Hf3Ge3N8 in R3, no. 146 was studied in vdW-DF-C09, where its mean atomic volume equals 13.3 A^3/atom.
Within DFT-PBEsol, Fe2PtPd in Cmmm, no. 65 is found to have a mean atomic volume of 13.4 A^3/atom.
Within SCAN, Si is found to have a mean atomic volume of 20.0 A^3/atom. Experiment gives it a volume of 20.02 Å³/atom (diffraction).
Within DFT (r2SCAN), Ti2ZrCN2 in P3m1, no. 156 (under uniaxial strain of -2% in the [1-100] direction) is found to have a mean atomic volume of 10.5 A^3/atom.
WMo3Te8 in Imm2, no. 44 was studied in rev-vdW-DF2, where its mean atomic volume equals 25.4 A^3/atom.
Ge7Si5 in P3m1, no. 156 (-3% isotropic strain within the (10-10) plane) was studied in DFT-PBE, where its mean atomic volume equals 21.4 A^3/atom.
Within DFT (r2SCAN), Pd2PSb2Cl in P2_1, no. 4 is found to have a mean atomic volume of 20.8 A^3/atom.
MgZnO2 in P3m1, no. 156 (P = 8 GPa) was studied in DFT (r2SCAN), where its mean atomic volume equals 11.2 A^3/atom.
Within GFN1-xTB (tight binding), CSi3 in P-4m2 is found to have a mean atomic volume of 16.0 A^3/atom.
AgPbAs in P4_2/mmc, no. 131 (P = 6 GPa) was studied in AM05, where its mean atomic volume equals 24.6 A^3/atom.
Within DFT (r2SCAN), Ge2ZnO3 in C2/m, no. 12 is found to have a mean atomic volume of 13.6 A^3/atom.
Within PET-OMat-S (machine-learned potential), Fe2Ni in P-3m1, no. 164 is found to have a mean atomic volume of 11.4 A^3/atom.
Within DFT-PBEsol, InTe in I4/mcm (+2% biaxial strain in the (001) plane) is found to have a mean atomic volume of 31.5 A^3/atom. Experimentally, unstrained InTe (Fm-3m) has a volume of 29.22 Å³/atom (diffraction).
ZrTa2 in I4/mmm (+3% uniaxial strain along [001]) was studied in DFT-PBEsol, where its mean atomic volume equals 19.3 A^3/atom.
Within DFT (LDA), H4FeNiO4 in P2/m is found to have a mean atomic volume of 7.0 A^3/atom.
Cs2PdI6 in I4/mmm, no. 139 was studied in DFT-PBE, where its mean atomic volume equals 44.3 A^3/atom.
Within GFN1-xTB (tight binding), Ga4AlAs5 in Cm, no. 8 (under uniaxial strain of -2% in the [010] direction) is found to have a mean atomic volume of 23.3 A^3/atom.
Within optB88-vdW, bcc Ti is found to have a mean atomic volume of 17.0 A^3/atom. Measurements on it find a volume of 17.68 Å³/atom (298 K, diffraction).
Within DFT-PBE, HfTa3Si4 in Pmm2 is found to have a mean atomic volume of 16.5 A^3/atom.
Within SevenNet-l3i5 (machine-learned potential), FeCoNi2 in R-3m, no. 166 (-1.5% isotropic strain within the (0001) plane) is found to have a mean atomic volume of 10.6 A^3/atom.
Within PET-OMat-S (machine-learned potential), Fe4GeSi3 in R3, no. 146 (+1% isotropic strain within the (0001) plane) is found to have a mean atomic volume of 11.5 A^3/atom.
Within DFT-PBEsol, OsGe in P2_13, no. 198 (+1.6% isotropic strain within the (111) plane) is found to have a mean atomic volume of 14.9 A^3/atom.
Nb2W2SSe7 in P3m1 (at 4 GPa) was studied in GFN1-xTB (tight binding), where its mean atomic volume equals 17.0 A^3/atom.
NaAgO in I4/mmm, no. 139 (initial space group I4/mmm) was studied in SevenNet-l3i5 (machine-learned potential), where its mean atomic volume equals 18.0 A^3/atom. When it is measured, the volume is 17.43 Å³/atom (diffraction).
Ba2TiSnO6 in Fm-3m (+1.2% biaxial strain in the (001) plane) was studied in rigid-ion Morse (force field), where its mean atomic volume equals 13.6 A^3/atom.
ZrTi2N3 in I4/mmm, no. 139 (under uniaxial strain of -3% in the [100] direction) was studied in DFT-PBEsol, where its mean atomic volume equals 10.1 A^3/atom.
Within RPBE+SOC, CuAu-ordered Ga2SbAs (+0.5% isotropic strain within the (001) plane) is found to have a mean atomic volume of 27.9 A^3/atom.
SnSi3O8 in C2/m, no. 12 (under uniaxial strain of -1% in the [010] direction) was studied in PET-MAD-S 1.6 (machine-learned potential), where its mean atomic volume equals 8.7 A^3/atom.
AlIn3Sb2Bi2 in Fmm2 (-1% uniaxial strain along [010]) was studied in MACE-MPA-0 (machine-learned potential), where its mean atomic volume equals 31.9 A^3/atom.
TiTaNbC3 in Pm, no. 6 was studied in DFT (r2SCAN), where its mean atomic volume equals 10.9 A^3/atom.
AlInGa2S6 in R3, no. 146 (under uniaxial strain of +1.5% in the [11-20] direction) was studied in SevenNet-l3i5+D3(BJ) (machine-learned potential), where its mean atomic volume equals 19.0 A^3/atom.
HgMnS2 in Cm (-0.8% biaxial strain in the (001) plane) was studied in MACE-MPA-0 (machine-learned potential), where its mean atomic volume equals 24.5 A^3/atom.